DFT results

| Formula | Symmetry | Case | Functional | Remark | Highest-frequency Γ mode without LO–TO splitting [cm^-1] | experiment |
|---|---|---|---|---|---|---|
| tetragonal CaCu<sub>2</sub>P<sub>2</sub> | I4/mmm | on the lattice of CaPd2P2 | r2SCAN | without LO-TO splitting | 347 | - |
| rhombohedral Al<sub>2</sub>PAs | R3m | - | PET-OMat-S (machine-learned potential) | without LO-TO splitting | 434 | - |
| W3Ta3PtAg | Pmmm | - | PBEsol | without LO-TO splitting | 212 | - |
| cubic TiO<sub>2</sub> | Fd-3m | - | PBEsol | without LO-TO splitting | 993 | TiO2 (rutile, P42/mnm): highest zone-centre phonon = 826 cm⁻¹ (B2g, highest Raman-active mode) |
| trigonal Ge<sub>3</sub>Si | P-3m1 | +2% biaxial strain in the (11-20) plane | GFN1-xTB (tight binding) | without LO-TO splitting | 313 | - |
| trigonal SiGe | P3m1 | +2% biaxial strain in the (10-10) plane | rVV10 | without LO-TO splitting | 450 | Si0.5Ge0.5 (diamond-type random alloy, Fd-3m): highest zone-centre phonon = 490 cm⁻¹ (film, 300 K, Raman scattering) |
| rhombohedral AlBNP | R3m | - | r2SCAN | without LO-TO splitting | 837 | - |
| trigonal Cr<sub>5</sub>FeSe<sub>3</sub>Te<sub>3</sub> | P3m1 | - | PET-OMat-S (machine-learned potential) | without LO-TO splitting | 213 | - |
| Y2Ga3N5 | I4/mmm | - | PBEsol | without LO-TO splitting | 780 | - |
| delta-WN | P-6m2 | +2% biaxial strain in the (0001) plane | CHGNet 0.3.0 (machine-learned potential) | without LO-TO splitting | 342 | - |
| AlBNAs | P-6m2 | - | PBE+D3(BJ) | without LO-TO splitting | 955 | - |
| L12-ordered Au<sub>3</sub>Cu | - | +1% biaxial strain in the (001) plane | PET-OMat-S (machine-learned potential) | without LO-TO splitting | 153 | - |
| tetragonal GeWTe<sub>8</sub> | P422 | - | PBEsol | without LO-TO splitting | 171 | - |
| tetragonal Ba<sub>2</sub>HgZnO<sub>4</sub> | P4/mmm | +2% biaxial strain in the (001) plane | PBE | without LO-TO splitting | 588 | - |
| Sr2PbTiO6 | Fm-3m | - | SevenNet-l3i5 (machine-learned potential) | without LO-TO splitting | 763 | - |
| cubic Be<sub>2</sub>Ta | Fd-3m | - | PET-OMAD-S (machine-learned potential) | without LO-TO splitting | 615 | - |
| Na2Be2O3 | P21/c | +1.12% shear strain between [001] and [010] | r2SCAN | without LO-TO splitting | 841 | - |
| TiTe<sub>2</sub> | - | nanosheet | LDA | without LO-TO splitting | 274 | - |
| trigonal C<sub>2</sub>Si | P3m1 | - | CHGNet 0.3.0 (machine-learned potential) | without LO-TO splitting | 1000 | - |
| rhombohedral ScInN<sub>2</sub> | R-3m | +3% biaxial strain in the (10-10) plane | PET-OMAD-S+D3(BJ) (machine-learned potential) | without LO-TO splitting | 570 | - |
| trigonal Cd<sub>2</sub>Zn<sub>2</sub>S<sub>3</sub>Se | P3m1 | - | PET-OMat-S (machine-learned potential) | without LO-TO splitting | 315 | - |
| cubic Cs<sub>4</sub>TiSe<sub>4</sub> | P-43m | - | PBEsol | without LO-TO splitting | 328 | - |
| tetradymite-type Sb<sub>2</sub>SeTe<sub>2</sub> | - | +2.25% biaxial strain in the (0001) plane | MACE-MPA-0+D3(BJ) (machine-learned potential) | without LO-TO splitting | 172 | unstrained Sb2SeTe2 (rhombohedral tetradymite-type, R-3m): highest zone-centre phonon = 168 cm⁻¹ (300 K, polarised micro-Raman) |
| Al2SeS | P-6m2 | - | LDA | without LO-TO splitting | 491 | - |